{"formula": "C14 Be2V", "xc": "DFT (PBE)", "average volume per atom [Å³/atom]": 9.7}
{"formula": "Al2CaCu", "sg": "Cmcm", "xc": "r2SCAN meta-GGA", "average volume per atom [Å³/atom]": 19.2}
{"formula": "As2CoCsMn", "sg": "P4/mmm", "xc": "r2SCAN meta-GGA", "average volume per atom [Å³/atom]": 23.8}
{"formula": "RaSr2I6", "sg": "P31m", "xc": "r2SCAN+rVV10", "average volume per atom [Å³/atom]": 42.5}
{"formula": "CuIn3Lu3Zn2", "sg": "P-62m", "xc": "r2SCAN meta-GGA", "average volume per atom [Å³/atom]": 20.6}
{"formula": "Gd3MnCl", "sg": "P3m1", "xc": "DFT (PBE)", "average volume per atom [Å³/atom]": 28.5}
{"formula": "Ga9Gd2Os2Ru3", "sg": "I4/mmm", "xc": "r2SCAN meta-GGA", "average volume per atom [Å³/atom]": 15.9}
{"formula": "wurtz-stannite CZSiS", "measured": "volume 18.26 Å³/atom (296 K, diffraction)", "xc": "r2SCANh", "average volume per atom [Å³/atom]": 18.0}